HoTiGe (P4/nmm): calculated and measured properties

Volume: experiment: 20.30 Å³/atom (diffraction) | calculated: r²SCAN 20.7 Å³/atom; LDA 19.37 Å³/atom; PET-OMat-S (machine-learned potential) 20.78 Å³/atom; GGA-PBEsol 20.44 Å³/atom; SevenNet-0 (machine-learned potential) 20.91 Å³/atom
Lattice constant c: experiment: 7.557 Å (diffraction); 7.556 Å (powder X-ray diffraction); 7.568 Å (diffraction) | calculated: GGA-PBEsol 7.602 Å
Lattice constant a: experiment: 4.018 Å (powder X-ray diffraction); 4.015 Å (diffraction) | calculated: GGA-PBEsol 4.016 Å